First-principles data

crystal & space group & case & functional & remark & result & observed \\
\hline
potassium bismuth cobalt oxide K2Bi2Co2O7 & No. 12 & - & r2SCAN & - & calculated lowest unoccupied minus highest occupied band energy on the Brillouin-zone sampling grid (can exceed the band gap, 0 if smaller than 0.1 eV) 0.00 eV & - \\
Hg2TeO3 & Pma2 & at 2 GPa & r2SCAN+D3(BJ) & - & a 11.10 Å; b-axis lattice constant 5.763 Å; lattice parameter c 3.359 Å; ρ 8.911 g/cc; ⟨dNN⟩ 2.012 Å; minimum distance from O to its nearest neighbors 1.879 Å & Hg2TeO3 (Pma2): a = 10.576, b = 5.958, c = 3.749 Å (diffraction, on the paper's own axes); Hg2TeO3 (magnolite, Pma2) at ambient pressure: density 8.12 g/cm³ (X-ray) \\
ZrCoAs & F-43m & - & PBE & - & volume per atom 16.6 Å3/atom & - \\
ordered InCl0.5Br0.5 & - & 2D form, in-plane εxx = εyy = +1% & PBE & - & me* 0.33 mₑ & - \\
silver barium nitride AgBa3N & No. 194 & - & PET-OMat-S (machine-learned potential) & - & E_f -0.32 eV atom⁻¹ & - \\
CSi9 & No. 82 & - & LDA & - & me* 0.25 mₑ & - \\
Rb2PtI6 & Fm-3m & +3% biaxial strain in the (001) plane, other dimensions held & mBJ & - & calculated lowest direct band-gap energy E_dir 1.123 eV & unstrained Rb2PtI6 (Fm-3m): optical gap 1.33 eV (powder) \\
ordered InAs0.5P0.5 & No. 156 & - & PBEsol & doubtful: the gap is so narrow that the bands may be crossed or inverted & calculated lowest direct band-gap energy E_dir 0.061 eV & - \\
TiSi2O6 & No. 5 & in the unit cell of SnSi2O6 & PBEsol & - & calculated lowest direct band-gap energy E_dir 4.500 eV & - \\
SnCuO2 & P4mm & - & PBE+D3(BJ) & - & volume per atom 15.1 Å3/atom & - \\
ordered KTa0.5Nb0.5O3 & No. 25 & - & PBE & - & volume per atom 13.2 Å3/atom & - \\
rock salt hafnium(III) nitride & No. 225 & - & LDA & - & electronic density of states near the Fermi level (within about 0.2 eV) 0.295 states/eV per atom; mean Fermi velocity ⟨vF⟩ 11.16 10⁵ m/s; GH 177.5 GPa; VRH Young's modulus 447.0 GPa; elastic tensor component C11 692.9 GPa; elastic tensor component C12 117.8 GPa & shear modulus 202 GPa (cubic), Young's modulus 420 GPa (ceramic, 298 K, stoichiometric, porosity unknown), C11 679 GPa (295 K, neutron scattering), C12 119 GPa (295 K, neutron scattering) \\
Hf3SnSe2S6 & - & 2D form, in-plane εxx = εyy = +0.75% & PBEsol & - & ⟨dNN⟩ 2.570 Å; thickness between the outermost atoms 3.261 Å; minimum distance from Hf to its nearest neighbors 2.538 Å; maximum first-shell bond length around hafnium 2.680 Å & - \\
FeSi-type ruthenium monosilicide & No. 198 & - & PBE & - & ρ 8.082 g/cc; ⟨dNN⟩ 2.394 Å; a 4.735 Å; average distance from the Ru site to its 7 nearest neighbors 2.545 Å & density 8.3 g/cm³ (cubic, T^4), a = 4.703 Å (FeSi type) \\
strontium lanthanum gallate & No. 107 & (100) biaxial strain, ε = -0.5% & PBEsol & - & lowest Γ-point phonon frequency excluding acoustic modes (imaginary reported as negative) 93.15 1/cm; average high-frequency dielectric constant 4.488 & unstrained SrLaGaO4 (tetragonal, I4/mmm): electronic permittivity 4.54 (along a, infrared reflectance) \\
WMoCo6 & P-6m2 & - & PBE & - & E_f -0.08 eV atom⁻¹ & - \\
beta-tritin tetranitride & No. 176 & - & PET-OMAD-S (machine-learned potential) & without LO-TO splitting & top zone-centre optical mode 755 1/cm & - \\
6H-cadmium diiodide & No. 156 & - & r2SCAN+rVV10 & - & K0 19 GPa & CdI2 (CdI2 type, P-3m1): bulk modulus 18.04 GPa (298 K, isothermal, Hill average of single-crystal elastic constants, Brillouin scattering) \\
zinc blende Si0.5Ge0.5 & No. 216 & - & PBEsol & - & GH 57.50 GPa; VRH Young's modulus 139.5 GPa; relative total energy (P3m1 phase taken as zero) -12.38 meV per atom; isotropic Poisson ratio (VRH) 0.213; HV (empirical estimate) 8.683 GPa & - \\
cobalt nickel oxide CoNiO2 & No. 10 & (010) biaxial strain, ε = -3% & PBEsol & doubtful: the run may have ended in a false, metastable or unconverged electronic or spin state & calculated E_gap 0.00 eV & - \\
Ba2SnTiO6 & P4/mmm & - & TPSS & - & directional harmonic mean hole mass ⟨1/mh*⟩⁻¹ 1.299 mₑ & - \\
ditantalum pentoxide & No. 65 & - & mBJ & doubtful & directional harmonic mean hole mass ⟨1/mh*⟩⁻¹ 2.801 mₑ & - \\
Co6Cd2CN & No. 123 & - & PBE & - & volume per atom 11.4 Å3/atom & - \\
ZrSiSe4 & No. 115 & at 1 GPa & PET-OMat-S (machine-learned potential) & - & volume per atom 23.1 Å3/atom & - \\
tantalum tungsten carbide TaWC2 & No. 123 & - & PBEsol & - & E_f -0.23 eV atom⁻¹ & - \\
SrCd & Pm-3m & - & PW91 & - & volume per atom 33.3 Å3/atom & volume 32.07 Å³/atom (diffraction) \\
HfZr2CN2 & No. 71 & - & PET-OMat-S (machine-learned potential) & - & volume per atom 12.3 Å3/atom & - \\
ordered W0.5Mo0.5Te2 & - & 2D form & HSEsol & - & ionization potential 5.15 eV & - \\
geikielite (MgTiO3) & R-3 & - & LDA+U & doubtful: it includes the strain energy of another functional's geometry & relative total energy (I4/mcm phase taken as zero) -249.8 meV per atom & - \\
LiFeP & P4/nmm & - & r2SCAN & - & lowest Γ-point phonon frequency excluding acoustic modes (imaginary reported as negative) 246.6 1/cm & - \\
alpha-WB & I41/amd & -1.6% biaxial strain in the (001) plane & r2SCAN & - & volume per atom 10.2 Å3/atom & unstrained WB (I41/amd): volume 10.27 Å³/atom (diffraction) \\
ordered Sn1.5Ge0.5C & No. 119 & -1% [110] uniaxial strain & PBE+D3(BJ) & - & E_strained − E_unstrained 0.634 meV per atom; applied uniaxial stress (σ > 0 for tension) -0.949 GPa & - \\